Calculated properties

[DFT-PBEsol] TaW3Si8 (tantalum tungsten silicide) (P4/mmm), neutral Si vacancy (next to 5 Si, 2 Ta and 3 W), 24-atom supercell: electronic density of states near the Fermi level (within about 0.4 eV) = 0.365 states/eV per atom
[DFT-PBE] SnSiO4 (I-4), (100) surface, 13.1 Å film: electron affinity (EA) = 5.48 eV
[DFT-PBE] Sr4HfZrO8 (strontium hafnium zirconium oxide) (P2/m): density = 5.824 g/cm^3, mean nearest-neighbor separation = 2.228 Å, unit-cell parameter a = 6.085 Å, lattice parameter b = 3.387 Å, unit-cell parameter c = 10.35 Å, lattice angle β of the conventional cell = 90.05 deg
[DFT-PBE] SnTiO4 (tin titanium oxide) (I4_1md), (110) surface plane, 9.5 Å thick: electron affinity (EA) = 5.47 eV
[rev-vdW-DF2] AlCr3O4Cl4 (Amm2), isolated sheet, 1-layer slab: ionization potential = 5.84 eV
[HSE06@PBE] 6H-ZnS, (10-10) surface plane, 4.4 Å thick: electron affinity (EA) = 3.83 eV [observed: ZnS (phase not stated): electron affinity = 4 eV]
[PET-MAD-S 1.6 (machine-learned potential)] zincblende BiIn: volume = 38.4 Å³/atom [observed: BiIn (P4/nmm): volume = 29.88 Å³/atom (diffraction)]
[DFT-PBE] NbTaTe4Se4 (P2): electronic density of states near the Fermi level (within about 0.4 eV) = 0.307 states/eV per atom
[r2SCAN+rVV10] graphite (C) (P6_3/mmc), isolated sheet, 1-layer slab (remark: doubtful): work function Φ = 4.28 eV [observed: C (graphene, P63/mmc): work function = 4.34 eV (monolayer, film)]
[PBE+D3(BJ)] Li4OI2 (I4/mmm), isolated sheet, 2-layer-thick film: electron affinity (EA) = 1.45 eV
[DFT (LDA)] IrGe (iridium germanide) (Pnma), (010) surface plane, 7.1 Å thick (remark: doubtful: it includes the strain energy of another functional's geometry): surface energy σ = 1.93 J m-2
[DFT (LDA)] β-MgCl2, isolated sheet, 1-layer slab (remark: doubtful: it includes the strain energy of another functional's geometry): formation energy per atom = -2.07 eV/atom
[PET-OMat-S (machine-learned potential)] V-Mo-Co-Ni compound VMoCo2Ni2 (C2): volume = 11.8 Å³/atom
[DFT-PBE] TaWN2 (Pmm2), Hf substituting for W, under +1% of biaxial strain in the (010) plane ({11-20} on the underlying hexagonal axes), 25% Hf: electronic density of states near the Fermi level (within about 0.4 eV) = 0.270 states/eV per atom
[DFT-HSE06] ZrTiO4 (Pmn21), (100) surface, 7.8 Å film: calculated energy gap = 5.54 eV [observed: bulk ZrTiO4 (alloy, Pbcn): band gap = 3.65 eV (diffuse reflectance at room temperature)]
[DFT-PBEsol] W-Mo compound WMo6 (C2/m), (110) surface plane, 4.3 Å thick: calculated energy gap = 0.00 eV
[optB88-vdW] zincblende CuI, (110) surface plane, 6.3 Å thick: electron affinity (EA) = 3.99 eV [observed: CuI (F-43m): electron affinity = 2.1 eV]
[DFT-r2SCAN] Pt2Mo-type VNi2 (Immm), (010) surface, 5.3 Å film: electronic density of states near the Fermi level (within about 0.2 eV) = 1.063 states/eV per atom, electron spin polarization in an energy window around EF = 15.34 %, largest atomic spin magnetic moment = 1.727 Bohr magnetons
[MACE-MPA-0 (machine-learned potential)] Nb-Mn compound NbMn (R-3m): formation energy per atom = 0.25 eV/atom
[DFT-PBE] Al2Ga2In3ScO12 (R3): volume = 10.9 Å³/atom
[DFT (LDA)] BiSbTe3 (R-3m), isolated sheet, 2-layer-thick film: ionization potential = 5.09 eV
[DFT (LDA)] PtSnS2Se2 (P-3m1), neutral S self-interstitial, pure-element reservoirs, 24-atom supercell (remark: doubtful: it includes the strain energy of another functional's geometry): E_form = 1.34 eV
[MACE-MPA-0 (machine-learned potential)] Zn2Hg3SeTe4 (R3m) (remark: without LO-TO splitting): highest-frequency Γ mode without LO–TO splitting = 171 cm⁻¹
[DFT-PBE] AlGaN2 (aluminum gallium nitride) (P-4m2), neutral Al vacancy, 32-atom supercell (remark: doubtful: the cell, or its vacuum, may be too small for this result): total spin magnetic moment of the cell = 1 Bohr magnetons, largest atomic spin magnetic moment = 0.317 Bohr magnetons